Computed values

Q: What does r²SCAN+U give for ilmenite-type CoMnO3?
A: The volume is 9.7 Å³/atom.

Q: What does DFT-r2SCAN give for TlLaO3 (space group P21/m)?
A: The density is 7.07 g/cm³ and the cohesive energy is 5.11 eV/atom.

As measured, NaZn4Sb3 (P63/mmc) has a volume of 24.94 Å³/atom (295 K, diffraction).
Task: estimate the DFT-r2SCAN result for NaZn4Sb3 (space group P63/mmc).
Answer: volume 24.8 Å³/atom

Q: What does DFT-HSE06 give for CuNiO2 (space group C2/m)?
A: The volume is 9.6 Å³/atom.